Computed values

At the GGA-PBEsol level, L10 NiFe (P4/mmm) (-2.4% biaxial strain in the (001) plane) shows a V/N of 10.6 Å^3/atom. In the lab, unstrained NiFe (P4/mmm) shows a volume of 11.49 Å³/atom (diffraction).

At the GGA-PBEsol level, 413 MAX phase Ti4AlN3 (+1.6% biaxial strain in the (0001) plane) shows a V/N of 11.3 Å^3/atom. In the lab, unstrained Ti4AlN3 (P63/mmc) shows a volume of 11.33 Å³/atom (diffraction).

At the rigid-ion Morse (force field) level, Ba2SrZr3O9 (Cmmm) (at 20 GPa) shows a V/N of 13.4 Å^3/atom.

According to GGA-PBEsol, ordered TlMg0.5Zn0.5H3 (Fm-3m, cubic) (+2.4% biaxial strain in the (110) plane) has a V/N of 12.3 Å^3/atom.

According to GGA-PBEsol, ZrTaC2 (Pmmm, orthorhombic) has a V/N of 12.2 Å^3/atom.

According to GGA-PBE, ordered AlP0.6As0.4 (I-4m2, tetragonal) has a V/N of 21.9 Å^3/atom.

At the MACE-MPA-0 (machine-learned potential) level, lanthanum chromite (Pm-3m, cubic) (remark: not the ground state) shows a V/N of 12.1 Å^3/atom. Experiment gives it a volume of 11.86 Å³/atom (diffraction).

At the r²SCAN level, Ge2SeTe (Cm) (+1% biaxial strain in the (010) plane) shows a V/N of 26.2 Å^3/atom.

At the non-SCC DFTB (tight binding) level, α-cristobalite silica (+1% biaxial strain in the (100) plane) shows a V/N of 13.8 Å^3/atom. Experimentally, unstrained SiO2 (P41212) has a volume of 14.35 Å³/atom (diffraction).

At the PET-OMat-S (machine-learned potential) level, PdNiGeSi (P21/m) shows a V/N of 14.5 Å^3/atom.

According to WC, rock salt calcium telluride (Fm-3m, cubic) (-1% uniaxial strain along [001]) has a V/N of 31.0 Å^3/atom. As measured, unstrained CaTe (Fm-3m) has a volume of 31.93 Å³/atom (diffraction).

At the LDA level, 6H-silicon carbide (started as P63mc) shows a V/N of 10.2 Å^3/atom. In experiments on it, the volume is 10.36 Å³/atom (6-layer polytype, diffraction).

At the Stillinger-Weber (force field) level, ordered ZnS0.6Se0.4 (R3m, rhombohedral) (+1.2% uniaxial strain along [1-100]) shows a V/N of 21.1 Å^3/atom.

According to GGA-PBE, TiSi2C3 (P3m1, trigonal) has a V/N of 11.4 Å^3/atom.

At the PET-OMAD-S (machine-learned potential) level, In3Ga2ScN6 (P3m1, trigonal) shows a V/N of 13.9 Å^3/atom.

At the AM05 level, silver antimonate (Pm-3m, cubic) shows a V/N of 12.8 Å^3/atom. In experiments on AgSbO3 (Fd-3m), the volume is 13.44 Å³/atom (298 K, diffraction).